Calculated properties

CdInSbS (space group R3m) was studied in vdW-DF2, where its atomic volume equals 34.1 A^3/atom.
Within DFT-PBEsol, Hf2NbCN2 (space group I4mm) is found to have an atomic volume of 11.4 A^3/atom.
Within DFT-r2SCAN, Ti6MoW3Al2 (space group I4mm) is found to have an atomic volume of 16.1 A^3/atom.
alpha-cristobalite SiO2 (space group P41212) was studied in BKS (force field), where its atomic volume equals 13.2 A^3/atom. Experiment gives it a volume of 14.27 Å³/atom (296 K, diffraction).
Cd5OTe4 (space group I-4m2) was studied in DFT-HSE06, where its atomic volume equals 30.1 A^3/atom.
Within WC, Sr4SnS5 (space group I4/mmm) is found to have an atomic volume of 26.4 A^3/atom.
L12 Pt3Fe (space group Pm-3m) was studied in DFT-r2SCAN, where its atomic volume equals 14.7 A^3/atom. In the lab, it shows a volume of 14.42 Å³/atom (diffraction).
Within optPBE-vdW, RbSnInBr6 (space group P312) is found to have an atomic volume of 38.9 A^3/atom.
SrCuSbF (space group P4/nmm) was studied in MS-PBEl, where its atomic volume equals 21.1 A^3/atom.
ScIn3 (space group I4/mmm) was studied in mBEEF, where its atomic volume equals 22.8 A^3/atom. As measured, ScIn3 (Pm-3m) has a volume of 22.18 Å³/atom (diffraction).
ordered Cs0.5KRb0.5AuP (space group Pm) (-2% biaxial strain parallel to (001)) was studied in DFT-HSE06, where its atomic volume equals 31.0 A^3/atom.
Na3LiH4 (space group Pm-3m) was studied in DFT (LDA), where its atomic volume equals 11.8 A^3/atom.